Simulation summary

At the GW (G0W0@PBE) level, rubidium hexachloroplumbate in Fm-3m, No. 225 shows a calculated band gap E$_{g}$ of 2.87 eV.
At the r²SCANh level, zinc oxide shows a calculated band gap E$_{g}$ of 2.14 eV. When it is measured, the band gap is 3.2 eV (bulk).
According to GGA-PBEsol, wurtzite zinc telluride in P6$_{3}$mc, No. 186 (biaxially strained by -2.4% in the (0001) plane) has a calculated band gap E$_{g}$ of 1.26 eV. Measurements on ZnTe (P63mc) find a band gap of 2.3 eV (nanostructure, micro-photoluminescence of single nanowires at room temperature).
According to LDA, CuAu-ordered Ga2PAs in P-4m2 (-3% biaxial strain in the (001) plane, other dimensions held) has a calculated band gap E$_{g}$ of 0.83 eV. Experimentally, unstrained Ga2PAs (alloy, F-43m) has a band gap of 2.0 eV (300 K).
At the GGA-PBE level, Pt$_{2}$Ga$_{3}$ in P-3m1, No. 164 (biaxially strained by -0.75% in the (0001) plane) shows a calculated band gap E$_{g}$ of 0.00 eV.
According to GW (G0W0@PBE), cubic BAs in F-43m (+3% biaxial strain in the (001) plane) has a calculated band gap E$_{g}$ of 1.16 eV. Experimentally, unstrained BAs (F-43m) has a band gap of 1.8 eV (approximate value).
According to TASK, rock-salt barium selenide in Fm-3m, No. 225 ([110] axis strained uniaxially by -1%) has a calculated band gap E$_{g}$ of 3.31 eV. In the lab, unstrained BaSe (NaCl structure, Fm-3m) shows a band gap of 3.42 eV (2 K, indirect, X-Gamma).
According to GGA-PBEsol, OsO2 in P42/mnm (-4.5% biaxial strain in the (110) plane) has a calculated band gap E$_{g}$ of 0.00 eV.
At the GGA-PBEsol level, HfAu$_{2}$Al in Fm-3m, No. 225 shows a calculated band gap E$_{g}$ of 0.00 eV.
According to HSE03, pyrite-type rhodium diselenide (in the unit cell of OsSe$_{2}$) has a calculated band gap E$_{g}$ of 0.00 eV. In experiments on RhSe2 (IrSe2 structure, Pnma), the optical gap is 0.6 eV (polycrystal, n-type).
At the GGA-PBEsol level, 3C-SiC in F-43m (at 10 GPa) shows a calculated band gap E$_{g}$ of 1.20 eV. When SiC (beta, F-43m) at ambient pressure is measured, the band gap is 2.4 eV.
According to SCAN, cadmium telluride (biaxially strained by +1% in the (001) plane) has a calculated band gap E$_{g}$ of 0.94 eV. When unstrained CdTe (zincblende, F-43m) is measured, the band gap is 1.43 eV (298 K).
At the GLLB-SC level, cubic potassium bismuthide in Fm-3m, No. 225 shows a calculated band gap E$_{g}$ of 1.86 eV.
According to LDA, wurtzite boron nitride has a calculated band gap E$_{g}$ of 4.96 eV. Experiment gives BN (h-BN, P63/mmc) a band gap of 5.97 eV (approximate).
According to HSE06@PBE, MgZnSSe in Pmm2, No. 25 (biaxially strained by +1.6% in the (010) plane) has a calculated band gap E$_{g}$ of 2.97 eV.
At the HSE06@PBE level, stishovite (silica) ([110] axis strained uniaxially by -1.2%) shows a calculated band gap E$_{g}$ of 7.63 eV. Measurements on unstrained SiO2 (P42/mnm) find an optical gap of 8.75 eV (single crystal, 290 K, optical absorption threshold).
According to GW (G0W0@PBEsol), magnesium oxide (biaxially strained by +1% in the (110) plane) has a calculated band gap E$_{g}$ of 6.99 eV. Experiment gives unstrained MgO (Fm-3m) a band gap of 7.8 eV (direct).
According to RPBE, NiCuSn in P3m1, No. 156 has a calculated band gap E$_{g}$ of 0.00 eV.
At the HSE level, rock-salt NaBr in Fm-3m (-1.5% biaxial strain in the (110) plane) shows a calculated band gap E$_{g}$ of 5.29 eV. Experimentally, unstrained NaBr (Fm-3m) has a band gap of 7.1 eV.
At the PBE0@PBE level, antifluorite potassium selenide shows a calculated band gap E$_{g}$ of 3.76 eV.
According to GW (G0W0@PBE), YSeH in P-6m2, No. 187 ([11-20] axis strained uniaxially by +1.6%) has a calculated band gap E$_{g}$ of 2.31 eV.
According to GW (G0W0@PBE), zinc-blende CdSe in F-43m (+2.4% biaxial strain in the (111) plane) has a calculated band gap E$_{g}$ of 1.04 eV. In experiments on unstrained CdSe (zincblende, F-43m), the band gap is 1.7 eV (300 K).
According to GW (G0W0@PBE), GeSiC$_{2}$ in P-4m2, No. 115 has a calculated band gap E$_{g}$ of 2.21 eV.
According to GW (G0W0@LDA), indium phosphide (biaxially strained by +1.5% in the (001) plane) has a calculated band gap E$_{g}$ of 1.07 eV. When unstrained InP (cubic (-43m), F-43m) is measured, the band gap is 1.35 eV.